Computed values

Q: What does r2SCAN give for Zn8Ba [Fm-3m, no. 225]?
A: The volumetric mass density is 6.50 g cm⁻³, the cohesive energy (E_coh) is 1.66 eV per atom and the N(EF) is 0.43 per eV per atom.

Task: estimate the r2SCAN result for V2MnN3 [P-62m, no. 189].
Answer: volume per atom 8.5 Å³/atom

Q: What does r2SCAN give for LaTh3 [Pm-3m]?
A: The volume per atom is 32.7 Å³/atom.

Q: What does r2SCAN give for PtCs2P2 [Cmcm, no. 63]?
A: The E_form is -0.69 eV per atom.

Task: estimate the r2SCAN result for cubic sodium monosulfide.
Answer: volume per atom 23.0 Å³/atom
Measurements on it find a volume of 23.39 Å³/atom (diffraction).

Task: estimate the r2SCAN result for EuBr2 [P42/mnm].
Answer: largest atomic magnetic moment 6.91 μ_B, volume magnetization μ0M 0.71 T and min(E_non-FM) − EFM 1 meV per magnetic atom

Task: estimate the PBE result for NiGdAs [P63/mmc, no. 194].
Answer: volume per atom 18.8 Å³/atom

Task: estimate the HSE06 result for SnVF8 [C2/m].
Answer: calculated Eg^dir 4.15 eV

Task: estimate the r²SCAN+rVV10 result for Ba4PI4F [I222].
Answer: E_form -2.11 eV per atom

Task: estimate the r²SCAN+rVV10 result for potassium magnesium orthovanadate (KMgVO4) [Cc, no. 9].
Answer: E_form -2.69 eV per atom

Task: estimate the r2SCAN result for RuTi5Sb3 [P63/mcm, no. 193].
Answer: net spin moment 0.00 μB/atom

Q: What does r2SCAN give for TcTaPbKO6 [F-43m, no. 216]?
A: The volume per atom is 12.7 Å³/atom.